r2SCAN gives Zn3SbI3 (Pm) an electron band mass of 0.20 mₑ.
TM gives Rb2TlCl5 (I4mm) (in the Cs2TlCl5 lattice) an energy at which optical absorption first reaches 10 per micrometre of 3.019 eV, a reflectivity at 589 nm of 9.696 %, a refractive index at 589 nm of 1.904, an optical extinction coefficient at a wavelength of 589 nm of 0.000, a refractive index at 193 nm of 1.959 and an optical extinction coefficient at a wavelength of 193 nm of 0.193.
HSE06 predicts that Ni9ZnAs2 (P4/mmm) has an E_f of -0.1 eV/atom.
PET-OMat-S (machine-learned potential) predicts that Nb2CoSb (P21/m) (remark: without LO-TO splitting) has a highest Γ-point phonon frequency of 249 cm⁻¹.
In experiments on C3H8ClNO4 (P21/c), a = 8.1, b = 8.269, c = 9.997 Å (single crystal, 293 K, single-crystal X-ray diffraction, on the paper's own axes). HSE06+D3 gives C3H8ClNO4 (P2_1/c) (external pressure of 4 GPa) a lattice parameter along the a axis of 7.877 Å, a cell parameter along the b axis of 7.415 Å, a lattice constant c of 9.241 Å, a volumetric mass density of 1.976 g/cc, a mean nearest-neighbor separation of 1.166 Å and a shortest center-to-vertex distance in the N coordination polyhedron of 1.022 Å.
rev-vdW-DF2 gives GaBN2 (Pmma) an atomic volume of 12 Å³ per atom.
PET-OMAD-S (machine-learned potential) gives MgZr4In5 (P4/mmm) an atomic volume of 21 Å³ per atom.
PBEsol predicts that IrNiPd4 (Amm2) has a lattice parameter along the a axis of 4.444 Å, a cell parameter along the b axis of 2.699 Å, a lattice constant c of 13.91 Å, a volumetric mass density of 13.46 g/cc, a mean nearest-neighbor separation of 2.656 Å and a shortest center-to-vertex distance in the Ir coordination polyhedron of 2.692 Å.
r2SCAN gives NaCoRhF6 (P312) (in the AgCoRhF6 lattice) an energy at which optical absorption first reaches 10 per micrometre of 5.725 eV, a reflectivity at 589 nm of 5.433 %, a refractive index at 589 nm of 1.593, an optical extinction coefficient at a wavelength of 589 nm of 0.118, a refractive index at 193 nm of 2.083 and an optical extinction coefficient at a wavelength of 193 nm of 1.107.
HSE06+D3(BJ) predicts that PtTa2Te6 (P-1) has a calculated electronic band gap of 0.0 eV.
In the lab, unstrained GaAs (F-43m) shows a volume of 22.59 Å³/atom (diffraction). GFN1-xTB (tight binding) gives wurtzite GaAs (P63mc) (+1.5% biaxial strain in the (11-20) plane) an atomic volume of 25 Å³ per atom.
PET-OMAD-S (machine-learned potential) gives V3Pt (Pm-3m) an E_f of -0.2 eV/atom.